Calculated properties

formula; space group; functional; remark; result; experiment
Fm-3m Rh(110) on P63/mmc BN(0001); -; r2SCAN+rVV10; this method failed a lab check: work of separation; separation work 0.993 J/m^2; -
cuprite Cu₂O (110) deposited on cubic C (110); -; r2SCAN+rVV10 with HSE06 band edges; -; "VBM of Cu₂O relative to C 0.572 eV; CBM of Cu₂O relative to C -2.78 eV"; -
rhombohedral Ba₂NF (0001) deposited on hexagonal WSe₂ (0001), coincidence cell 2; -; r2SCAN+rVV10 with HSE06 band edges; -; "VBM of Ba₂NF relative to WSe₂ 0.768 eV; CBM of Ba₂NF relative to WSe₂ 1.19 eV"; -
Im-3m Li(100) on P63/mmc Mo2GaC(0001), fit 3; -; r2SCAN+rVV10; -; "separation work 2.46 J/m^2; minimum atom–atom distance between film and substrate 2.36 Å; contact potential difference V_CPD -1.60 eV"; -
orthorhombic ZrRhGe; #62; r²SCAN; -; net magnetization 0.00 μ_B/atom; -
hexagonal Cr₂AlC (0001) on tetragonal Nb₅Te₄ (110); -; r2SCAN+rVV10; -; "separation work 2.63 J/m^2; minimum atom–atom distance between film and substrate 2.53 Å; contact potential difference V_CPD 0.863 eV"; -
tetragonal CuN₃; #141; r2SCAN+rVV10; -; "ε_misfit on Si(001) (best match with symmetry retained) 2.9 %; minimal coincident interface area (MCIA) with Si(001) at 2% tolerance 236 Å²; misfit strain for the best simple symmetry-preserving match to Si(001) 2.87 %; lattice mismatch strain with Si(001) at the best simple match 2.9 %"; -
orthorhombic Rb₂PtS₂ (001) on trigonal CaSb₂O₆ (101̄2); -; r2SCAN+rVV10; -; "separation work 0.704 J/m^2; minimum atom–atom distance between film and substrate 2.69 Å; interface dipole potential step ΔV -2.88 eV"; -
C54 TiSi₂; #70; r²SCAN; -; "work of adhesion W_ad on Cu(001) (r2SCAN) 2.78 J/m^2; γ_int with Cu(001) (r2SCAN) 0.79 J/m^2; W_ad/W_coh with Cu(001) (r2SCAN) 0.796"; -
cubic TaC (100) contact on ferroelectric orthorhombic HfO₂ (100); -; r2SCAN+rVV10 with HSE06 band edges; this method failed a lab check: a barrier's change between two metals on one substrate; "Schottky barrier Φ_n 1.66 eV; Schottky barrier Φ_p 4.38 eV"; -
Pm-3m SrTiO3(100) on I-42d CuInSe2(110); -; r2SCAN+rVV10 with HSE06 band edges; -; "VBM of SrTiO₃ relative to CuInSe₂ -1.90 eV; CBM of SrTiO₃ relative to CuInSe₂ 0.699 eV"; -
fcc Au (110) contact on cubic Y₃Al₅O₁₂ (110); -; r2SCAN+rVV10 with HSE06 band edges; this method failed a lab check: a barrier's change between two metals on one substrate; "Schottky barrier Φ_n 3.33 eV; Schottky barrier Φ_p 2.91 eV"; -
tetragonal MgZn₃Se₄; #121; HSE06; -; calculated band gap 2.68 eV; -
tetragonal Sc₂MgGa₂; #127; r²SCAN; -; formation energy per atom -0.57 eV atom⁻¹; -
β-Al₀.₅In₀.₂₅Ga₁.₂₅O₃/β-(Al₀.₂₅Ga₀.₇₅)₂O₃ (substrate: β-Ga₂O₃(010)); -; a dielectric-dependent hybrid with spin–orbit coupling; -; "CBM of β-(Al0.25Ga0.75)2O3 relative to β-Al0.5In0.25Ga1.25O3 0.234 eV; calculated bandgap of β-Al₀.₅In₀.₂₅Ga₁.₂₅O₃ 5.17 eV; calculated bandgap of β-(Al0.25Ga0.75)2O3 5.44 eV"; -
spinel ZnGa2O4; Fd-3m; r²SCAN; -; "shear modulus 87 GPa; elastic modulus (E) 228 GPa"; Young's modulus 227 GPa (polycrystal)